cassiterite (SnO<sub>2</sub>)
functional: r2SCAN
lattice constant a: 4.760 Å
lattice constant c: 3.201 Å
density: 6.902 g/cm³
mean distance to the nearest neighbour: 2.059 Å
shortest distance from Sn to its first shell of neighbours: 2.059 Å
longest distance from Sn to its first shell of neighbours: 2.066 Å
observed: a = 4.737, c = 3.186 Å (rutile, low temperature), density = 6.9 g/cm³ (tetragonal)

CrB-type YGe, -2.4% uniaxial strain along [100]
functional: r2SCAN
lattice constant a: 4.177 Å
lattice constant b: 10.77 Å
lattice constant c: 4.007 Å
density: 5.952 g/cm³
mean distance to the nearest neighbour: 2.833 Å
shortest distance from Ge to its first shell of neighbours: 2.715 Å
observed: YGe (Cmcm): a = 4.262, b = 10.694, c = 3.941 Å (powder, diffraction, on the paper's own axes)

scheelite-type CaMoO4 in I41/a
functional: r2SCAN
lattice constant a: 5.226 Å
lattice constant c: 11.38 Å
density: 4.274 g/cm³
mean distance to the nearest neighbour: 1.888 Å
observed: a = 5.23, c = 11.44 Å, density = 4.23 g/cm³ (powellite, specific gravity of mineral)

Cs2KSbF6 in Fm-3m
functional: HSE06
lattice constant a: 9.565 Å
density: 4.104 g/cm³
mean distance to the nearest neighbour: 2.471 Å

monoclinic Pb<sub>2</sub>Au<sub>2</sub>LiNaTe<sub>4</sub> in P2, monoclinic, -1% uniaxial strain along [100]
functional: HSE06
lattice constant a: 7.722 Å
lattice constant b: 4.981 Å
lattice constant c: 8.211 Å
density: 7.196 g/cm³
mean distance to the nearest neighbour: 2.792 Å
shortest distance from Te to its first shell of neighbours: 2.587 Å

FeSi-type CoSi
functional: r2SCAN
lattice constant a: 4.383 Å
density: 6.865 g/cm³
mean distance to the nearest neighbour: 2.293 Å
shortest distance from Si to its first shell of neighbours: 2.293 Å
longest distance from Si to its first shell of neighbours: 2.712 Å
observed: a = 4.44 Å (FeSi type (B20)), density = 6.6 g/cm³ (cubic)

YCd2SbO6 in R3
functional: HSE06
lattice constant a: 5.583 Å
lattice constant c: 14.57 Å
density: 6.731 g/cm³
mean distance to the nearest neighbour: 2.057 Å
shortest distance from Y to its first shell of neighbours: 2.210 Å
longest distance from Y to its first shell of neighbours: 2.307 Å

orthorhombic FeAs<sub>2</sub>O in Pmc2<sub>1</sub>, orthorhombic
functional: r2SCAN+D3(BJ)
lattice constant a: 3.500 Å
lattice constant b: 7.386 Å
lattice constant c: 5.880 Å
density: 4.843 g/cm³
mean distance to the nearest neighbour: 2.022 Å
shortest distance from O to its first shell of neighbours: 1.865 Å

trigonal Pt<sub>2</sub>Zr<sub>2</sub>Se<sub>7</sub>Te in P3m1, trigonal
functional: r2SCAN+rVV10
lattice constant a: 3.791 Å
lattice constant c: 23.21 Å
density: 7.201 g/cm³
mean distance to the nearest neighbour: 2.623 Å

MgCd4Se5 in I-4
functional: HSE06
lattice constant a: 9.652 Å
lattice constant c: 6.105 Å
density: 5.074 g/cm³
mean distance to the nearest neighbour: 2.619 Å

tetragonal ordered Mg<sub>0.5</sub>Cd<sub>0.5</sub>S in P-4m2, tetragonal
functional: r2SCAN
lattice constant a: 4.086 Å
lattice constant c: 5.739 Å
density: 3.481 g/cm³
mean distance to the nearest neighbour: 2.474 Å
shortest distance from Mg to its first shell of neighbours: 2.450 Å
longest distance from Mg to its first shell of neighbours: 2.450 Å

orthorhombic V<sub>2</sub>CaO<sub>5</sub> in Pmmn, orthorhombic
functional: PBEsol
lattice constant a: 3.556 Å
lattice constant b: 11.27 Å
lattice constant c: 4.883 Å
density: 3.766 g/cm³
mean distance to the nearest neighbour: 1.835 Å
observed: a = 3.6 Å (X-ray diffraction, on the paper's own axes)

monoclinic SnSc<sub>2</sub>Se<sub>4</sub> in C2/m, monoclinic
functional: r2SCAN
lattice constant a: 15.37 Å
lattice constant b: 3.937 Å
lattice constant c: 6.744 Å
density: 4.686 g/cm³
mean distance to the nearest neighbour: 2.717 Å
β of the conventional cell: 114.3 °

BeCu2BrCl3 in Cm, -0.8% biaxial strain in the (010) plane
functional: HSE06
lattice constant a: 7.778 Å
lattice constant b: 8.040 Å
lattice constant c: 6.163 Å
density: 3.498 g/cm³
mean distance to the nearest neighbour: 2.141 Å
shortest distance from Be to its first shell of neighbours: 2.018 Å

monoclinic PdPtSe<sub>4</sub> in C2/m, monoclinic, -0.75% biaxial strain in the (100) plane
functional: r2SCAN+D3(BJ)
lattice constant a: 11.98 Å
lattice constant b: 3.716 Å
lattice constant c: 6.435 Å
density: 8.473 g/cm³
mean distance to the nearest neighbour: 2.507 Å
shortest distance from Pt to its first shell of neighbours: 2.503 Å

monoclinic Pt<sub>10</sub>RhIr in C2/m, monoclinic
functional: r2SCAN
lattice constant a: 7.826 Å
lattice constant b: 7.826 Å
lattice constant c: 6.220 Å
density: 20.63 g/cm³
mean distance to the nearest neighbour: 2.754 Å
β of the conventional cell: 108.3 °